{"compound": "Ge2InSbTe5", "space_group": "R3m, #160", "system": "same cell size and shape as Ge2BiSbTe5", "method": "rev-vdW-DF2", "mean nearest-neighbour distance [angstrom]": 2.938, "average distance from the In site to its 6 nearest neighbors [angstrom]": 3.054}
{"compound": "Zr2NbN3", "space_group": "I4/mmm, #139", "system": "+1.5% uniaxial strain parallel to [001]", "method": "PBE", "length of lattice vector a [angstrom]": 3.197, "lattice constant c [angstrom]": 13.87, "ρ [g/cc]": 7.438, "mean nearest-neighbour distance [angstrom]": 2.242, "distance from niobium to the closest atom in its first coordination shell [angstrom]": 2.261, "distance from Nb to its farthest first-shell neighbor [angstrom]": 2.332}
{"compound": "Ga3AlP2As2", "space_group": "Cm, #8", "method": "PBE", "average volume per atom [Å³/atom]": 22.2}
{"compound": "Ga2PCl", "space_group": "P3m1, #156", "method": "rev-vdW-DF2", "average volume per atom [Å³/atom]": 26.9}
{"compound": "FeAl2O4 spinel", "system": "+2.25% (001) biaxial strain, out-of-plane dimension fixed", "method": "PBEsol", "maximum spin magnetic moment on a single atom [Bohr magnetons]": 3.477, "strain energy Es [meV/atom]": 12.17, "direction-averaged in-plane stress σip (positive for tension) [GPa]": 8.953}
{"compound": "LuTaPtZn", "space_group": "P4mm", "method": "r2SCAN", "formation energy per atom [eV atom⁻¹]": -0.45}
{"compound": "Mn2FeSi", "space_group": "Fm-3m", "method": "r2SCAN", "remark": "not the ground state", "D(E) averaged from about 0.2 eV below to about 0.2 eV above EF [states/eV per atom]": 0.401, "⟨vF⟩ [10⁵ m/s]": 4.930, "degree of spin polarisation around EF [%]": 33.43, "maximum spin magnetic moment on a single atom [Bohr magnetons]": 3.045}
{"compound": "wurtzite InAs", "system": "(0001)-plane biaxial strain: +2%", "method": "PBE", "wavenumber of the lowest-lying optical phonon at the Brillouin zone centre (negative if imaginary) [1/cm]": 42.13}
{"compound": "ScGaO3", "space_group": "R3c", "method": "PBEsol", "remark": "doubtful", "CBM effective mass [m_e]": 0.48}
{"compound": "NiAgCu2In2", "space_group": "P-6m2, #187", "method": "PBE", "formation energy per atom [eV atom⁻¹]": 0.10}
{"compound": "Mg2SnSiN4", "space_group": "I-4", "system": "at 4 GPa", "method": "PBEsol", "computed band gap Eg [eV]": 2.24}
{"compound": "PbSn4S5", "space_group": "I4/mmm, #139", "system": "(001)-plane biaxial strain: -0.75%", "method": "r2SCAN", "strain energy Es [meV/atom]": 1.441, "direction-averaged in-plane stress σip (positive for tension) [GPa]": -1.235}
{"compound": "half-Heusler TiCoSb", "space_group": "F-43m", "system": "-2% biaxial strain in the (111) plane", "method": "PBEsol", "strain energy Es [meV/atom]": 11.77, "direction-averaged in-plane stress σip (positive for tension) [GPa]": -5.684}
{"compound": "TiTaAl4", "space_group": "Amm2, #38", "system": "(010)-plane biaxial strain: +1%", "method": "PBE", "distance from Ta to its farthest first-shell neighbor [angstrom]": 3.049, "εzz (z normal to the (010) plane) [%]": -0.732}
{"compound": "pyrite-type MgTe2", "system": "(111)-plane biaxial strain: +3%", "method": "MACE-MPA-0 (machine-learned potential)", "average volume per atom [Å³/atom]": 31.0, "lab value": "unstrained MgTe2 (Pa-3): volume 28.89 Å³/atom (diffraction)"}
{"compound": "CuPt-ordered GaAlAs2", "method": "PBEsol", "bulk elastic modulus [GPa]": 65}
{"compound": "Bi2O2Se", "space_group": "I4/mmm, #139", "system": "(001)-plane biaxial strain: +1.6%", "method": "MACE-MPA-0 (machine-learned potential)", "wavenumber of the lowest-lying optical phonon at the Brillouin zone centre (negative if imaginary) [1/cm]": -39.12}
{"compound": "NiHfO3", "space_group": "R3c, #161", "method": "mBJ", "net magnetic moment μ [Bohr magnetons per atom]": 0.00}
{"compound": "zinc-blende ZnS", "space_group": "F-43m, #216", "system": "+1% (111) biaxial strain, out-of-plane dimension fixed", "method": "Stillinger-Weber (force field)", "strain energy Es [meV/atom]": 1.962, "direction-averaged in-plane stress σip (positive for tension) [GPa]": 1.544}
{"compound": "SnSe2", "system": "two-dimensional crystal, under an in-plane biaxial strain of +6%", "method": "PBEsol", "mean nearest-neighbour distance [angstrom]": 2.770, "thickness between the outermost atoms [angstrom]": 3.012, "distance from tin to the closest atom in its first coordination shell [angstrom]": 2.770, "distance from Sn to its farthest first-shell neighbor [angstrom]": 2.770}
{"compound": "NaCl-type VH", "method": "PBEsol", "formation energy per atom [eV atom⁻¹]": -0.26}
{"compound": "In3AuSn", "space_group": "Cm, #8", "system": "(001)-plane biaxial strain: +1.2%", "method": "PBEsol", "D(E) averaged from about 0.2 eV below to about 0.2 eV above EF [states/eV per atom]": 0.380, "direction-averaged in-plane stress σip (positive for tension) [GPa]": 1.148}
{"compound": "GeC", "space_group": "P3m1, #156", "system": "-4.5% (0001) biaxial strain, out-of-plane dimension fixed", "method": "r2SCAN", "computed min. direct gap [eV]": 3.686}
{"compound": "wurtzite AlSb", "method": "PET-OMat-S+D3(BJ) (machine-learned potential)", "average volume per atom [Å³/atom]": 29.2, "lab value": "AlSb (F-43m): volume 28.86 Å³/atom (diffraction)"}
{"compound": "NiCrO3", "space_group": "R3", "method": "PBE", "remark": "doubtful: the run may have ended in a false, metastable or unconverged electronic or spin state", "D(E) averaged from about 0.2 eV below to about 0.2 eV above EF [states/eV per atom]": 1.171}
{"compound": "TaNbW2", "space_group": "P2/m, #10", "method": "LAK", "remark": "doubtful: it includes the strain energy of another functional's geometry", "formation energy per atom [eV atom⁻¹]": 0.02}
{"compound": "WNb2Mo3Co7", "space_group": "R3m", "system": "+1.5% biaxial strain in the (11-20) plane, other dimensions held", "method": "MACE-MPA-0 (machine-learned potential)", "strain energy Es [meV/atom]": 8.940, "direction-averaged in-plane stress σip (positive for tension) [GPa]": 7.028}
{"compound": "Rb2TaNbO6", "space_group": "Fm-3m, #225", "method": "PBEsol", "remark": "doubtful", "hole effective mass (harmonic mean over directions) [m_e]": 1.409}
{"compound": "SiGeN2O", "space_group": "Cc, #9", "system": "uniaxial ε_[100] = +2%, ε⊥ = 0", "method": "HSE06@PBE", "computed min. direct gap [eV]": 4.943}
{"compound": "3C-SiC", "space_group": "F-43m, #216", "system": "(110)-plane biaxial strain: +3%", "method": "PBEsol", "remark": "without LO-TO splitting", "maximum zone-center phonon frequency (no LO-TO splitting) [1/cm]": 763, "lab value": "unstrained SiC (3C (zinc blende), F-43m): highest zone-centre phonon 797.5 cm⁻¹ (292 K, FTIR reflectance)"}
{"compound": "PtPdSi2", "space_group": "Pmn2_1, #31", "system": "(100)-plane biaxial strain: +0.8%", "method": "PBEsol", "D(E) averaged from about 0.2 eV below to about 0.2 eV above EF [states/eV per atom]": 0.239, "strain energy Es [meV/atom]": 1.104, "direction-averaged in-plane stress σip (positive for tension) [GPa]": 1.678}
{"compound": "Ga3P2As", "space_group": "P3m1, #156", "method": "PBEsol", "computed min. direct gap [eV]": 1.188}